Simulation summary

Calculations on ZnSnO2 (P4mm, no. 99) with PBE0@PBE yield a calculated energy gap of 2.90 eV.

With rev-vdW-DF2, we obtain for Sn2Ge2S3Se3 (C2/m, no. 12) a DOS within ~0.2 eV of EF of 0.383 states/eV per atom.

With PBE, we obtain for NaTl (I41/amd, no. 141) a crystallographic density Dx of 6.761 g cm⁻³ and a ⟨dNN⟩ of 3.312 Å.

In experiments on Cu3Au (Pm-3m), the volume is 13.08 Å³/atom (diffraction). With MACE-MPA-0 (machine-learned potential), we obtain for auricupride (Cu3Au) a volume per atom of 13.6 Å3/atom.

With vdW-DF-C09, we obtain for NiPt (P-6m2, no. 187) (+1.2% uniaxial strain along [0001]) a volume per atom of 13.2 Å3/atom.

As measured, NbV (alloy, Im-3m) has a bulk modulus of 153.8 GPa (from elastic constants measured by in-situ neutron diffraction). Calculations on NbV (Pm-3m, no. 221) with LDA yield a bulk modulus B0 of 198 GPa.

Experiment gives MgTiO3 (R-3) a volume of 10.25 Å³/atom (diffraction). Calculations on MgTiO3 (Pm-3m, no. 221) with SevenNet-l3i5 (machine-learned potential) yield a volume per atom of 11.3 Å3/atom.

Calculations on SnGeTeSe (P1) with r2SCAN (remark: doubtful: it includes the strain energy of another functional's geometry) yield a formation energy of -0.20 eV/atom.

Experiment gives Mg2Si (Fm-3m) a bulk modulus of 55 GPa. With PBEsol, we obtain for Mg2Si (Fm-3m, no. 225) a bulk modulus B0 of 56 GPa.

With PBEsol, we obtain for RuIr (R-3m, no. 166) (+3.6% shear strain between [0001] and [1-100]) a DOS within ~0.2 eV of EF of 0.899 states/eV per atom, a ⟨vF⟩ of 6.991 10⁵ m/s, a strain energy per atom of 12.59 meV per atom and a shear stress τ of 8.051 GPa.

With HSE06@PBE, we obtain for antifluorite Li2Te (Fm-3m) a calculated Eg^dir of 3.902 eV.

Calculations on SnGeSSe (Pmc21, no. 26) (+1.5% uniaxial strain along [001]) with LDA yield a volume per atom of 22.5 Å3/atom.

With PET-OMat-S (machine-learned potential), we obtain for Fe6PtGa (P4/mmm, no. 123) a formation energy of -0.10 eV/atom.

With r2SCAN, we obtain for ZnCdO2 (P4/mmm, no. 123) (+2.4% biaxial strain in the (100) plane) a volume per atom of 11.9 Å3/atom.

In experiments on unstrained TiO2 (anatase, I41/amd), the band gap is 3.2 eV. Calculations on TiO2 (P42/nmc) (on the lattice of HfO2) with PBE yield a calculated energy gap of 1.80 eV.

Calculations on Ag2Cu3NiSn2 (Pm) (-2.4% biaxial strain in the (001) plane) with PBE yield a lattice parameter a of 4.904 Å, a unit-cell edge length b of 4.353 Å, a lattice parameter c of 5.924 Å, a crystallographic density Dx of 9.231 g cm⁻³, a ⟨dNN⟩ of 2.649 Å and a minimum first-shell distance around Cu of 2.574 Å.

With PBEsol, we obtain for Mg2LaSbO6 (R-3, no. 148) (remark: without LO-TO splitting) a maximum zone-center phonon frequency (no LO-TO splitting) of 693 cm^-1.

Calculations on kappa-Fe3AlC (Pm-3m, no. 221) with PBE yield a magnetic moment of 0.60 μB per atom.

Measurements on LiPdGa2 (Fm-3m) at ambient pressure find a volume of 13.87 Å³/atom (diffraction). With LDA, we obtain for LiPdGa2 (Fm-3m, no. 225) (at 5 GPa) a volume per atom of 13.1 Å3/atom.

Experimentally, unstrained SiC (P3m1) has a volume of 10.35 Å³/atom (diffraction). With PBEsol, we obtain for 14H-SiC (P3m1, no. 156) (+3% biaxial strain in the (10-10) plane) a volume per atom of 10.9 Å3/atom.

Experiment gives unstrained SrO (Fm-3m) a band gap of 5.8 eV. Calculations on rock-salt SrO (Fm-3m) (-2% uniaxial strain along [001]) with HSE06@PBE yield a calculated energy gap of 4.90 eV.

With PET-MAD-S 1.6 (machine-learned potential), we obtain for V2TiC3 (P-3m1) a bulk modulus B0 of 233 GPa.

In experiments on Li3VO4 (Pmn21), a = 6.326, b = 5.446, c = 4.947 Å (diffraction, on the paper's own axes). With PBEsol, we obtain for Li3VO4 (Pmn21) a lattice parameter a of 6.294 Å, a unit-cell edge length b of 5.423 Å, a lattice parameter c of 4.922 Å, a crystallographic density Dx of 2.683 g cm⁻³ and a ⟨dNN⟩ of 1.805 Å.

Calculations on HfNb3N4 (Pmm2, no. 25) with PET-MAD-S 1.6 (machine-learned potential) yield an arithmetic mean of the Voigt and Reuss shear moduli of 181.4 GPa and a Young's modulus (Voigt–Reuss–Hill average) of 432.5 GPa.

With r2SCAN, we obtain for Ta6AlSiC4 (P-6m2, no. 187) a DOS within ~0.4 eV of EF of 0.306 states/eV per atom.

Calculations on LuGaPb (Imma) with MACE-MPA-0 (machine-learned potential) yield a frequency of the lowest Γ-point optical mode (negative values denote imaginary frequencies) of -44.86 cm^-1.

Measurements on PbSO4 (Pnma) find a bulk modulus of 59 GPa (synchrotron X-ray diffraction in a diamond anvil cell). With SevenNet-0 (machine-learned potential), we obtain for PbSO4 (Pmn21, no. 31) a bulk modulus B0 of 38 GPa.

With PW91, we obtain for a two-dimensional (2D) nanosheet of BiInSe3 (remark: doubtful) a vacuum work function of 5.95 eV.

With PET-OMAD-S+D3(BJ) (machine-learned potential), we obtain for Cu2InGaSe4 (I-4) (-0.75% biaxial strain in the (110) plane) a volume per atom of 21.8 Å3/atom.

Calculations on Nb6InSi (Pm-3, no. 200) with MACE-MPA-0 (machine-learned potential) yield a frequency of the lowest Γ-point optical mode (negative values denote imaginary frequencies) of 77.30 cm^-1.

With PET-OMat-S (machine-learned potential), we obtain for CdHgTe2 (R3m, no. 160) (-1.5% uniaxial strain along [1-100], other dimensions held) a strain energy per atom of 1.453 meV per atom and a uniaxial normal stress (compression negative) of -0.844 GPa.

With PET-OMAD-S (machine-learned potential), we obtain for Ag9InGeBi (P3m1, no. 156) a bulk modulus B0 of 90 GPa.